DFT results

When trigonal Pb5SnS5Te (P3m1, #156) (-1% biaxial strain in the (11-20) plane) is calculated with r²SCAN+rVV10, the average volume per atom is 27.8 Å3/atom.

When Sc3InY2N6 (P3m1) is calculated with DFT-r2SCAN, the average volume per atom is 12.7 Å3/atom.

When rhombohedral Y2Ga2AlN5 (R3m, #160) is calculated with PET-OMat-S (machine-learned potential), the average volume per atom is 14.1 Å3/atom.

When rhombohedral BeCd2ZnS4 (R3m, #160) (+1.2% uniaxial strain along [11-20]) is calculated with DFT-PBEsol, the average volume per atom is 20.6 Å3/atom.

When orthorhombic NbTi3C2Si2 (Pmm2, #25) is calculated with HISS, the average volume per atom is 13.6 Å3/atom.

We ran DFT-PBEsol on Ti3RePt2 (P4/mmm) and found that its average volume per atom is 15.1 Å3/atom.

We ran DFT-PBEsol on LaNiSi (I41md) and found that its average volume per atom is 19.7 Å3/atom.

When tetragonal Be2ZnHgS4 (P-42m, #111) (+1% biaxial strain in the (001) plane) is calculated with DFT-HSE06, the average volume per atom is 18.4 Å3/atom.

We ran DFT-HSE06 on tetragonal MoAl (P4/mmm, #123) and found that its average volume per atom is 15.1 Å3/atom.

We ran DFT-PBEsol on Pb2FeNbO6 (Fm-3m) (remark: not the ground state; doubtful: two programs disagree under PBEsol) and found that its average volume per atom is 12.6 Å3/atom.

We ran HSEsol on AlTlBi2 (I-42d) and found that its average volume per atom is 34.9 Å3/atom.

We ran MACE-MPA-0 (machine-learned potential) on tetragonal YPdZnGe2 (I-4m2, #119) and found that its average volume per atom is 18.3 Å3/atom.

Measurements on unstrained V2O5 (Pmmn) find a volume of 12.80 Å³/atom (292 K, diffraction). When α-V2O5 (Pmmn, #59) (-1.5% biaxial strain in the (100) plane) is calculated with r²SCAN+D3(BJ), the average volume per atom is 12.2 Å3/atom.

When orthorhombic AgCOBr (Pmn2_1, #31) is calculated with r²SCAN+D3(BJ), the average volume per atom is 22.0 Å3/atom.

We ran HSEsol+SOC on monoclinic Hf4PdIn (P2/m, #10) and found that its average volume per atom is 20.4 Å3/atom.

We ran DFT-r2SCAN on rhombohedral InGa3As2Sb2 (R3m, #160) (-1.5% biaxial strain in the (11-20) plane) and found that its average volume per atom is 26.7 Å3/atom.

We ran DFT-PBEsol on tetragonal ZrTiPt2Cu2In2 (P-4m2, #115) and found that its average volume per atom is 16.2 Å3/atom.

When orthorhombic V2Ni2PtPd (Pmm2, #25) (-0.5% biaxial strain in the (100) plane) is calculated with DFT-r2SCAN, the average volume per atom is 12.7 Å3/atom.

We ran DFT-PBEsol on orthorhombic Cd4SSeTe2 (Amm2, #38) and found that its average volume per atom is 30.1 Å3/atom.

When Hf2PbC MAX phase is calculated with DFT-r2SCAN, the average volume per atom is 17.9 Å3/atom.

When tetragonal ScTiSi (P4/nmm, #129) is calculated with PET-OMat-S (machine-learned potential), the average volume per atom is 18.2 Å3/atom.

Measurements on Ba2BiSbO6 (R-3) find a volume of 15.66 Å³/atom (diffraction). We ran mBEEF on Ba2BiSbO6 (R-3) and found that its average volume per atom is 15.8 Å3/atom.

We ran DFT-HSE06 on triclinic Cu2HgCl3I (P1, #1) and found that its average volume per atom is 27.6 Å3/atom.

We ran PET-OMat-S (machine-learned potential) on monoclinic Ca5S4Se (C2/m, #12) and found that its average volume per atom is 24.0 Å3/atom.